Calculated properties

Compound & Space group & Case & Functional & Remark & Calculated minimum direct band gap [eV] & experiment \\
\hline
vacancy-ordered double perovskite cesium hexabromopalladate(IV) & - & - & r2SCAN & - & 0.895 & - \\
antimony telluride & - & two-dimensional crystal, under an in-plane biaxial strain of -3% & HSEsol & - & 1.255 & - \\
cubic perovskite barium titanate & - & - & HSEsol & - & 3.163 & band gap 3.41 eV (thermal gap from high-temperature equilibrium conductivity (above 600 C), conductivity minimum vs PO2) \\
As2Te3 & C2/m & +0.8% uniaxial strain along [100] & HSE06@PBE & - & 0.822 & unstrained As2Te3 (monoclinic, C2/m): band gap 1.0 eV (0 K) \\
Mg2Zn2S3Se & P3m1 & - & HSE06 & - & 3.067 & - \\
beta-lithium phosphate & Pmn2_1, No. 31 & -1.5% (100) biaxial strain & HSE06@PBE & - & 7.958 & unstrained Li3PO4 (Pnma): optical gap 8.37 eV (single crystal, 78 K, optical absorption edge at K = 100 cm-1) \\
WMoSe2Te2 & P3m1 & +2.25% biaxial strain in the (0001) plane, other dimensions held & PBE0 & - & 2.182 & - \\
ordered RuGe0.25Si0.75 & R3, No. 146 & - & GW (G0W0 from PBE) & doubtful: the step to a band edge, which was taken from another method's bands, may not hold here & 0.394 & - \\
KNa2SbI6 & P4/m, No. 83 & - & HSE06@PBE & - & 0.901 & - \\
BaPbSn2O6 & P4/mmm, No. 123 & lattice fixed to that of BaPbTi2O6 & r2SCAN & - & 3.851 & - \\
Pb2ZrTiO6 & P4mm & - & HSE06 & - & 4.204 & - \\
molybdenum diselenide & - & two-dimensional crystal, +0.5% in-plane uniaxial strain perpendicular to the shortest lattice vector & PBE & - & 1.409 & - \\
WSSe & - & two-dimensional crystal, under an in-plane biaxial strain of +0.75% & HSE06 & - & 2.230 & - \\
gamma-copper(I) iodide & - & - & HSE06 & - & 2.659 & band gap 3.1 eV (approximate value) \\
NaBiO3 & R3c & on the lattice of NaNbO3 & B3LYP & - & 2.695 & - \\
Zn2SSe & P3m1 & +2% biaxial strain in the (11-20) plane & HSE06@PBE & - & 2.214 & - \\
La2ScLuO6 & Pm, No. 6 & lattice fixed to that of La2YLuO6 & vdW-DF-C09 & - & 3.624 & - \\
laurite (ruthenium disulfide) & - & relaxed from P1 & PBE & - & 0.923 & smallest direct gap 1.85 eV \\
HfSnF8 & P2, No. 3 & - & HSE06 & - & 6.260 & - \\
ZrTi3O8 & C2/m & at 3 GPa & GFN1-xTB (tight binding) & - & 1.518 & - \\
w-aluminum nitride & - & -4.5% [11-20] uniaxial strain & GW (G0W0 from PBE) & - & 5.780 & unstrained AlN (2H, P63mc): band gap 6.05 eV (direct) \\
InGaSe3 & - & sheet & HSE03 & - & 1.008 & - \\
PbSiC2 & R3m, No. 160 & - & PBE0@PBE & - & 2.094 & - \\
zirconia & Pca2_1, No. 29 & - & PBEsol+U & - & 3.849 & ZrO2 (monoclinic, P21/c): smallest direct gap 5.3 eV (electron energy loss spectroscopy) \\
rock-salt magnesium oxide & - & -1.2% (111) biaxial strain & PW91 & - & 4.685 & unstrained MgO (rock salt, Fm-3m): band gap 7.83 eV \\
MgZn2O3 & P3m1 & - & r2SCAN & - & 1.686 & MgZn2O3 (alloy, P63mc): band gap 3.99 eV (film, optical transmission) \\
AgNCO & R3m, No. 160 & - & HSE06@PBE & - & 3.250 & - \\
ordered Si0.75Ge0.25O2 & Pmm2, No. 25 & lattice fixed to that of SnSi3O8 & HSE06 & - & 4.372 & - \\
Mg2SnSiAs4 & C2, No. 5 & - & PBE0@PBE & - & 2.077 & - \\
ordered W0.75Mo0.25O3 & I4mm, No. 107 & +2% [110] uniaxial strain & PBE & - & 0.298 & - \\
K2Y2S3O & Pm, No. 6 & - & PBE0@PBE & - & 4.155 & - \\
HfWO5 & I4mm, No. 107 & under 20 GPa & HSEsol & - & 2.809 & - \\